Melting point: calculated and measured

LaHg2 (P6/mmm). Calculations give 1191 K with DFT (PBEsol). In the lab it is 1316 K (thermal analysis).

CrB-type VB. Calculations give 2983 K with r2SCAN meta-GGA. Measurements give 2570 °C, or 2843 K.

ScAg2 (I4/mmm). Calculations give 1461 K with DFT (PBEsol). Measurements give 1450 K (polycrystal, DTA on heating) and 1428 K.

rock-salt CaO (Fm-3m). Calculations give 2953 K with r2SCAN meta-GGA. Experiment gives 2927 °C, or 3200 K (lime), 2910 °C, or 3183 K (approximate), 3222 K (quasi-containerless laser heating) and 2930 °C, or 3203 K (NaCl type).